First-principles data

At the HSE06 level, Li2CdSnBr6 (R3) (-1.5% biaxial strain in the (10-10) plane) shows a c-axis lattice parameter of 19.06 Å, a mass density of 4.375 g/cm3, an average nearest-neighbor distance of 2.717 Å, a minimum first-shell coordination distance d_min of Cd of 2.746 Å, a longest center-to-vertex distance in the Cd coordination polyhedron of 2.853 Å and a strain perpendicular to the (10-10) plane of 1.510 %.
At the r²SCAN+D4 level, ZnAgCl3 (No. 162) shows an electron effective mass of 0.35 m₀.
At the MACE-MPA-0 (machine-learned potential) level, Ta2Ti3Ni (No. 166) (remark: without LO-TO splitting) shows a highest optical phonon frequency at Γ of 223 cm⁻¹.
According to rev-vdW-DF2, 2H-TaS2 (No. 194) (+3% biaxial strain parallel to (0001)) has a mean atomic volume of 19.8 Å3/atom. Measurements on unstrained TaS2 (P63/mmc) find a volume of 19.18 Å³/atom (diffraction).
At the M06-SX level, cubic perovskite MgTlF3 (pressure: 2 GPa) shows a calculated lowest direct band-gap energy E_dir of 5.575 eV.
According to revTPSS, B1 ZrN (uniaxial strain ∥ [001]: +2.4%, transverse dimensions constant) has a mean density of states in a window of roughly ±0.2 eV centred on E_F of 0.341 states/eV per atom, an average band velocity magnitude at E_F of 9.892 10⁵ m/s, an elastic strain energy of 10.86 meV atom⁻¹ and a uniaxial stress σ (positive in tension) of 11.78 GPa.
At the rVV10 level, Sc3VO4Br4 (No. 42) (pressure: 3 GPa) shows a mean atomic volume of 18.7 Å3/atom.
At the PBEsol level, Ba2Mn4Pb3Ge (No. 38) (remark: not the ground state) shows a magnetization M of 1.41 μB/atom.
According to r2SCAN, Pd7Ag (No. 225) has an E_form of -0.02 eV atom⁻¹.
According to HISS, BaRh2P2 (No. 139) has a mean atomic volume of 19.3 Å3/atom.
According to PET-OMat-S+D3(BJ) (machine-learned potential), zinc-blende GaSb (F-43m) has an orientation-averaged phonon thermal conductivity at 300 K of 26.36 W/m-K and an isotopically pure lattice thermal conductivity κ_pure at 300 K, averaged over x, y and z of 27.11 W/m-K. Experiment gives GaSb (F-43m) a thermal conductivity of 0.35 W/(cm K) (zincblende, 300 K).
According to PBEsol, LuScSe2 (No. 123) has a calculated bandgap energy of 0.00 eV.